DFT results

[PBE0@PBE] r-BN [R3m], sheet, 1 layer: ionization potential = 7.0 eV
[PBE] delta-MoN [P63mc]: density of states within about 0.4 eV of the Fermi level = 0.409 states/eV per atom
[PBEsol] eta-AuSn4 [Ccce], (001) surface, 10.0 Å film (remark: doubtful: it includes the strain energy of another functional's geometry): surface energy = 0.7 J/m²
[PBEsol] Sc₂Sb₂Se₂STe₃, free-standing 2D crystal: energy of formation = -0.8 eV per atom
[HSE06@PBE] fluorite magnesium fluoride: calculated band gap = 8.4 eV [experiment: MgF2 (P42/mnm): band gap 12.0 eV]
[PET-OMat-S (machine-learned potential)] LaNi₂P₂ [I4/mmm], (100)-oriented surface, 4.0 Å film: surface energy = 1.2 J/m²
[PBEsol] Fe3Sn [P63/mmc], neutral Fe-on-Sn antisite, 24-atom cell: mean outward shift of the defect site's first shell of neighbours = -0.064 Å, largest shift of a host atom = 0.100 Å
[PBEsol] NiAg [Pm-3m], (110) surface, 8.5 Å film: net moment = 0.2 μB per atom
[r2SCAN] TaPt₃S₂Se₆ [Pm], neutral Pt-site vacancy (V_Pt) (next to 2 S and 4 Se), 36-atom cell: density of states within about 0.4 eV of the Fermi level = 0.309 states/eV per atom
[r2SCAN] Cd₃SeS₂ [Cmc2₁], (110)-oriented surface, 18.8 Å film: ionization potential = 6.2 eV
[PET-OMAD-S (machine-learned potential)] TiNb₄AlC₂ [P6̄m2]: bulk modulus = 158 GPa
[r2SCAN] VCrAs₂ [Pmc2₁], (010)-oriented surface, 12.3 Å film: density of states within about 0.2 eV of the Fermi level = 0.646 states/eV per atom
[PET-OMat-S (machine-learned potential)] Sc₂InAlN₄ [Pmm2], neutral antisite Al on the In sublattice (Al_In), 32-atom cell, from the pure elements: defect formation energy = -3.0 eV
[PBE] 2H delafossite GaCuO₂, neutral Cu-site vacancy (V_Cu), 32-atom cell (remark: doubtful): net spin moment of the cell = 1 μB
[PBE] γ-TiCu [P4/nmm], (001) surface, 17.5 Å film: work function = 4.2 eV
[PBE] molybdenum phosphide (MoP) [P6̄m2], (112̄0)-oriented surface, 8.1 Å film: density of states within about 0.2 eV of the Fermi level = 0.949 states/eV per atom
[RPBE] ScAgS₂ [R3m], (112̄0)-oriented surface, 7.4 Å film: ionization potential = 5.5 eV
[PET-OMat-S (machine-learned potential)] Pd₄Ni₂Ge₃ [Amm2]: shear modulus (Hill average) = 43.83 GPa, Young's modulus (Hill average) = 120.3 GPa, Poisson's ratio (Hill average) = 0.373
[r2SCAN+rVV10] indium monoselenide (InSe) [R3m], free-standing 2D crystal, 3 layers: electron affinity = 4.6 eV [experiment: InSe (layered, R3m): electron affinity 4.45 eV (few layers)]
[PET-MAD-S 1.6 (machine-learned potential)] Rb₄IrAuC₄ [P3̄m1]: volume = 26 Å³ per atom
[PBEsol] PtAuSn₈ [C222], (100)-oriented surface, 9.7 Å film (remark: doubtful: the cells may differ in a second way, such as a distortion that only some of them made, so their differences needn't come from the stated change): surface energy = 0.8 J/m²
[PBE+D3(BJ)] AlBN2 [P3m1], neutral N vacancy (next to 1 B), 36-atom cell, from the pure elements (remark: doubtful: it includes the strain energy of another functional's geometry): defect formation energy = 4.9 eV
[rSCAN] Cr₂Si₂TeS₅, free-standing 2D crystal (remark: not the ground state; doubtful: the k-points may have missed a band edge, or a crossing of bands): electron affinity = 4.4 eV
[PBE] Ti₂CN [R3̄m], neutral C interstitial (Cᵢ), 28-atom cell, from the pure elements: defect formation energy = 5.5 eV
[PBE+D3] GaAl2AsP2 [Imm2]: shear modulus (Hill average) = 44.96 GPa, Young's modulus (Hill average) = 113.5 GPa, energy of mixing from GaAl2P3 and GaAl2As3 in the Imm2 structure = -0.095 meV/atom
[PET-OMat-S (machine-learned potential)] TiVGe₂Si₂ [C2], (100)-oriented surface, 6.2 Å film: surface energy = 1.6 J/m²
[LDA] CaZnBiF [P4/nmm], (100)-oriented surface, 8.4 Å film: electron affinity = 2.8 eV
[PET-OMat-S (machine-learned potential)] In₄Sb₃As [P4̄3m]: Vickers hardness (empirical estimate) = 2.806 GPa, longitudinal speed of sound in a polycrystal = 3.388 km/s, transverse speed of sound in a polycrystal = 1.859 km/s, elastic Debye temperature = 189.2 K
[r2SCAN] In₅GaN₆ [P31m], Mg atom occupying an In lattice site (Mg_In) (site 2 of 2), 1 in 15: substitution energy = -0.1 eV
[HSE06+D3(BJ)] SnGeSi₄N₈ [Pm], neutral Si-site vacancy (V_Si) (site 1 of 4), 28-atom cell: calculated widest gap near the Fermi level = 1.006 eV, calculated gap between filled and empty levels = 0.925 eV, net spin moment of the cell = 4 μB, largest spin moment on one atom = 0.630 μB
[PBE+D4] Ga3AlSb4 [Cm], (010) surface, 4.3 Å film (remark: doubtful: it includes the strain energy of another functional's geometry): surface energy = 0.6 J/m²
[LDA] La₂HgPbSi₂ [Imm2], (010)-oriented surface, 4.6 Å film (remark: doubtful: it includes the strain energy of another functional's geometry): surface energy = 0.8 J/m²